First-principles data

Formula  Symmetry  Case  Theory  Remark  Result  experimental value
Nb₄NiSi₃  I4/mcm, tetragonal  -  PBE  -  formation energy -0.63 eV/atom  -
α-BiI  -  C2/m (form 2) before relaxation  PBE+D3(BJ)  -  volume 39.1 Å³/atom  volume = 39.31 Å³/atom (diffraction)
InGaAlN₃  P3m1, trigonal  -2.25% biaxial strain parallel to (0001), zero out-of-plane strain  PBE  -  mean distance to the nearest neighbour 1.944 Å; shortest distance from Ga to its first shell of neighbours 1.957 Å; longest distance from Ga to its first shell of neighbours 1.971 Å  -
Ag2GaAlO4  P-6m2  +1.6% biaxial strain in the (10-10) plane, other dimensions held  PBE  -  energy relative to the unstrained cell 6.664 meV/atom; mean in-plane stress, positive in tension 5.690 GPa  -
In₂Ga₃AlN₆  Pm, monoclinic  -  GFN1-xTB (tight binding)  -  volume 14.2 Å³/atom  -
SrLaGaO₄  I4mm, tetragonal  +1% uniaxial strain parallel to [110]  PBEsol  without LO-TO splitting  highest zone-center phonon frequency 640 cm-1  unstrained SrLaGaO4 (alloy, I4/mmm): highest zone-centre phonon = 663.2 cm⁻¹ (300 K, infrared reflectance fit)
CsSnBrI₂ perovskite  P4/mmm, tetragonal  (001) in-plane biaxial strain of -0.75%  PBEsol  -  volume 43.4 Å³/atom  -
TiNbAl₄  P2, monoclinic  -  PET-MAD-S 1.6 (machine-learned potential)  -  formation energy -0.20 eV/atom  -
RuCo  R3̄m, rhombohedral  -  r2SCAN  not the ground state; doubtful: it includes the strain energy of another functional's geometry  formation energy 0.26 eV/atom  -
Cs₂HgGeCl₆  Amm2, orthorhombic  +1.5% uniaxial strain parallel to [001]  PBE+D3(BJ)  -  density of states within about 0.2 eV of the Fermi level 0.035 states/eV per atom  -
NbRuCo  Imma  -  PET-OMat-S (machine-learned potential)  -  volume 14.2 Å³/atom  -
KSrHfBiO₆  F4̄3m, cubic  (001) in-plane biaxial strain of +0.75%  vdW-DF-cx  -  energy relative to the unstrained cell 1.696 meV/atom; mean in-plane stress, positive in tension 2.461 GPa  -
FeCoPtRh  Pmmm, orthorhombic  with the lattice vectors of FeCoPtNi  BLYP  -  density of states within about 0.2 eV of the Fermi level 1.104 states/eV per atom; mean Fermi velocity 3.140 10⁵ m/s; spin polarisation near the Fermi level 17.95 %; largest spin moment on one atom 2.654 μB  -
2H-WSe₂  -  (0001) in-plane biaxial strain of -3%  PBEsol  -  computed smallest direct gap 1.555 eV  unstrained WSe2 (2H, P63/mmc): smallest direct gap = 1.78 eV (single crystal, 117 K, A exciton series limit, n = 2 to 5, thickness above 200 nm, exciton absorption series)
WMo3S8  Pmm2  +1.5% biaxial strain in the (010) plane  PBE+D3(BJ)  -  computed band gap 0.74 eV  -
Cs₂Zn₃ZrF₁₂  R3̄m, rhombohedral  +3.6% biaxial strain parallel to (0001), zero out-of-plane strain  r2SCAN  doubtful  shortest distance from Zn to its first shell of neighbours 2.023 Å; longest distance from Zn to its first shell of neighbours 2.165 Å  -
TaW₆  C2/m, monoclinic  (001) in-plane biaxial strain of -3.6%  GFN1-xTB (tight binding)  -  energy relative to the unstrained cell 72.77 meV/atom; mean in-plane stress, positive in tension -19.46 GPa  -
HfMoN2  P-6m2  -  r2SCAN  doubtful: the average over energy may be far from the value at the Fermi level itself, and can even change the other way  density of states within about 0.2 eV of the Fermi level 0.592 states/eV per atom  -
Cd3ZnS4  Cm  -  optB88-vdW  -  volume 24.6 Å³/atom  -
TaGeSi  Fdd2, orthorhombic  uniaxial ε_[100] = +1.5%, ε⊥ = 0  r2SCAN  -  mean distance to the nearest neighbour 2.574 Å; shortest distance from Si to its first shell of neighbours 2.542 Å; longest distance from Si to its first shell of neighbours 3.320 Å  -
Ge₂Si  I4̄m2, tetragonal  (110) in-plane biaxial strain of -2%  GFN1-xTB (tight binding)  without LO-TO splitting  highest zone-center phonon frequency 340 cm-1  -
W4Mo  R-3m  +1% biaxial strain in the (0001) plane  EAM (force field)  -  energy relative to the unstrained cell 5.244 meV/atom; mean in-plane stress, positive in tension 5.243 GPa  -
cubic HfO2  Fm-3m  -  PBE0@PBE  -  computed band gap 6.24 eV  HfO2 (phase not stated): band gap = 5.68 eV (approximate value)
Mn₂Fe₃Co₃  Pmm2, orthorhombic  -  PET-OMat-S (machine-learned potential)  -  volume 10.3 Å³/atom  -
hcp Sn  -  pressurized to 1.5 GPa  PBE  doubtful  mean Fermi velocity 12.59 10⁵ m/s  -
Pd₂SeS₃  Pc, monoclinic  (001) in-plane biaxial strain of +0.8%  rev-vdW-DF2  -  volume 19.8 Å³/atom  -
Pb₄SSeTe₂  C2/m, monoclinic  +1.5% uniaxial strain parallel to [100]  GFN1-xTB (tight binding)  -  volume 27.1 Å³/atom  -
RuPt2Ni  P4/mmm  -  PBE  -  density of states within about 0.2 eV of the Fermi level 1.640 states/eV per atom  -
Zn₅S₄Se  R3m, rhombohedral  -1% uniaxial strain parallel to [0001]  Stillinger-Weber (force field)  -  energy relative to the unstrained cell 0.561 meV/atom; uniaxial stress, positive in tension -0.896 GPa  -
CoZnO2  P-4m2  -  PBEsol  doubtful  density of states within about 0.4 eV of the Fermi level 0.281 states/eV per atom  -
NaMgHBr2  Pmmm  -  PBEsol  -  formation energy -1.15 eV/atom  -
Fe₂Co₄InSi  R3̄m, rhombohedral  (0001) in-plane biaxial strain of +3%  PBE  -  volume 12.7 Å³/atom  -